First-principles data

ScAlN2 (Pmmn), +3% uniaxial strain along [100] by HSE06 -> theoretical electronic band gap 2.02 eV
NbRb3SeTe3 (R3m), -2.4% biaxial strain in the (0001) plane by evGW0@r²SCAN -> theoretical electronic band gap 2.83 eV
NaBaAgVSe4 (I-4) by MGGAC -> theoretical electronic band gap 0.00 eV
LiAgHgSiSe3Te (P1) by GW (G0W0@HSE06) -> theoretical electronic band gap 1.66 eV
NiFeP (P-62m), +3.6% shear strain between [11-20] and [0001] by HSE06 -> theoretical electronic band gap 0.00 eV
LaCaBa10 (I4/mmm), -1% biaxial strain in the (100) plane by HSE06 -> theoretical electronic band gap 0.00 eV
FeCu4S4 (I-42m), +1% uniaxial strain along [001] by PBEsol -> theoretical electronic band gap 0.00 eV
VLiSe3 (Cm) by HSE06 -> theoretical electronic band gap 1.44 eV
LaLuPt2 (Amm2) by HSE06 -> theoretical electronic band gap 0.00 eV
HfO2 (Pca21), -3% biaxial strain in the (001) plane by r2SCAN -> theoretical electronic band gap 4.91 eV [experimental value: unstrained HfO2 (phase not stated): band gap = 5.9 eV]
Nb2TiSb (Ama2) by HSE06 -> theoretical electronic band gap 0.00 eV
Ga2CaSr (Amm2) by PBEsol -> theoretical electronic band gap 0.00 eV
GaZnLa2 (Pmm2) by r²SCAN+rVV10 -> theoretical electronic band gap 0.00 eV
magnesium tin nitride (MgSnN2) (I-42d), +1% uniaxial strain along [100] by HSE06 -> theoretical electronic band gap 2.16 eV [experimental value: unstrained MgSnN2 (alloy, Fm-3m): band gap = 2.3 eV]
lithium hexafluorotitanate (Li2TiF6) (P-31m), +1.12% shear strain between [0001] and [1-100] by HSE06 -> theoretical electronic band gap 6.88 eV
RbCl (R3m) by DD-RSH-CAM -> theoretical electronic band gap 8.51 eV [experimental value: RbCl (NaCl type, Fm-3m): band gap = 8.2 eV]
Cu3SeF2 (Immm), on the lattice of Ag3SeF2 by LDA -> theoretical electronic band gap 0.00 eV
Zr2SSe2Te (P3m1) by OFR2 -> theoretical electronic band gap 0.00 eV
ZnCu2Ba2O2Se2 (I4/mmm) by HSE06 -> theoretical electronic band gap 1.47 eV [experimental value: band gap = 2.22 eV (powder, diffuse reflectance)]
LiAlSi (F-43m) by HSE06 -> theoretical electronic band gap 0.49 eV
Mo3V3Ge2 (R32) by HSE06 -> theoretical electronic band gap 0.00 eV
YCuSi (P4/nmm) by HSE06 -> theoretical electronic band gap 0.00 eV
P2Te (P2_1/m), on the lattice of P2Se by HSE06+D3(BJ) -> theoretical electronic band gap 0.00 eV
Ni2LaMgGe2 (P-3m1) by PBEsol -> theoretical electronic band gap 0.00 eV